First-principles data

compound  space group  case  theory  result  experiment
BAl2N2As  P3m1  -  DFT-r2SCAN  m_e* 0.28 m0  -
triclinic C20H14MnO10  P-1  -  CAM-B3LYP  calculated E_gap 5.6 eV  -
trigonal FrKNaSb  P-3m1  -  DFT-HSE06  D_calc 3.807 g/cc; mean NN distance 3.536 Å; lattice parameter along the a axis 5.659 Å; length of lattice vector c 12.80 Å; K-site bond length averaged over the 11 nearest neighbours 3.750 Å  -
CsRbIn2Br4  P1  -  DFT-PBEsol  hole effective mass (harmonic mean over directions) 0.598 m0; E_rel (reference: C2 ordering, 100% unlike pairs) -2.776 meV/atom  -
rhombohedral Ag8In3Sn  R3m  -  DFT-r2SCAN  volume per atom 20 Å3/atom  -
VCu3  P63/mmc  on the lattice of VPd3  DFT (LDA)  magnetization M 0.5 μB/atom  -
Y3Ru2Sn  P4/mmm  -  DFT (LDA)  formation energy per atom -0.5 eV atom⁻¹  -
Nb4CrOsB4  P4/m  -  WC  calculated E_gap 0.0 eV  -
cubic Ti6IrBi  Pm-3  3 GPa  vdW-DF-cx  calculated E_gap 0.0 eV  -
cubic UGe3  Pm-3m  -  DFT-HSE06  average DOS within approximately ±0.4 eV of the Fermi level 0.581 states/eV per atom  -
orthorhombic HfSn2SiO8  Pmmm  -  SevenNet-0 (machine-learned potential)  formation energy per atom -2.2 eV atom⁻¹  -
trigonal KWOsO6  P312  -  PET-OMat-S (machine-learned potential)  elastic tensor component C44 13.52 GPa; Poisson's ratio from the Hill-averaged bulk and shear moduli 0.280; longitudinal sound velocity v_l (polycrystalline) 3.640 km/s; shear sound speed (polycrystalline) 2.014 km/s; Debye temperature (elastic) 263.8 K  -
D8m pentatungsten trisilicide  -  12 GPa  DFT-PBEsol  volume per atom 14 Å3/atom  -
CoAg3  Pm-3m  -  AM05  formation energy per atom 0.4 eV atom⁻¹  -
rhombohedral GeAs2Te4  R-3m  -0.5% equibiaxial strain in (0001)  r2SCAN+rVV10  relative change in the (0001) interplanar spacing 0.573 %  -
rhombohedral TaPd2Au  R-3m  -  DFT-PBEsol  bulk elastic modulus 191 GPa  -
skippenite (Bi2Se2Te)  R-3m  -  GFN1-xTB (tight binding)  volume per atom 27 Å3/atom  volume 29.43 Å³/atom (diffraction)
Pt7Cu  Fm-3m  -  rMS-RPBEl  average DOS within approximately ±0.2 eV of the Fermi level 1.124 states/eV per atom  -
cubic IrPd3  Pm-3m  keeping the IrRh3 lattice  SOGGA  bulk elastic modulus 336 GPa  -
trigonal lithium hexafluorostannate  P321  +2% biaxial strain in (10-10), no Poisson relaxation  DFT-r2SCAN  calculated direct band gap 6.415 eV  -
Ir2Pt2Ni3Al7  P4/mmm  -  DFT-HSE06  formation energy per atom -1.0 eV atom⁻¹  -
orthorhombic ScNiC2  Amm2  -  DFT-r2SCAN  lowest optical phonon frequency at Γ (imaginary shown as negative) 217.6 1/cm  -
hexagonal Nb3MnO6  P6322  -  DFT-PBEsol  volume per atom 12 Å3/atom  Nb3MnO6 (Immm): volume 11.77 Å³/atom (298 K, diffraction)
tetragonal Cd2PbSiBi4  I-42m  -  DFT-r2SCAN  volume per atom 37 Å3/atom  -